Crystal & Symmetry & System & Functional & V/N [Å³ per atom] & experiment \\
\hline
monoclinic iron(IV) fluoride (FeF4) & P21/c & - & DFT-HSE06 & 14.6 & - \\
Li2ScCu2Al & P3m1 & no spin & DFT-PBE & 15.7 & - \\
cubic OsPb2Br6 & Fm-3m & - & r2SCAN+rVV10 & 27.1 & - \\
LiAgZr2F11 & C2/m & - & DFT-r2SCAN & 14.0 & - \\
CoAl3O6 & R-3 & - & r2SCAN+U & 8.5 & - \\
tetradymite-type Sb2Te2Se & - & - & r2SCAN+D4 & 31.3 & volume = 30.32 Å³/atom (302 K, diffraction) \\
KSrTaO4 & P3m1 & - & DFT-HSE06 & 18.6 & - \\
tetragonal Ca2H13B3 & I-4m2 & - & DFT-r2SCAN & 8.3 & - \\
trigonal Sn2Bi2Te5 & P3m1 & - & r2SCAN+rVV10 & 33.7 & - \\
Ag2NiO2 & R-3m & - & DFT-PBEsol & 11.7 & volume = 11.82 Å³/atom (diffraction) \\
orthorhombic lithium metaborate (LiBO2) & P212121 & - & DFT-r2SCAN & 9.4 & LiBO2 (P21/c): volume = 9.26 Å³/atom (diffraction) \\
tetragonal Zn2SiS4 & I-42m & - & DFT-r2SCAN & 20.7 & - \\
cubic strontium hydroxide bromide (Sr(OH)Br) & P213 & - & r2SCAN+rVV10 & 19.0 & - \\
orthorhombic Al11Ni11Ti10Li7 & Pmm2 & - & DFT-r2SCAN & 13.1 & - \\
tetragonal CrMg2SrN4 & I-42m & - & DFT-r2SCAN & 12.9 & - \\
Cs4PtCO3 & P-6m2 & - & r2SCAN+rVV10 & 26.5 & - \\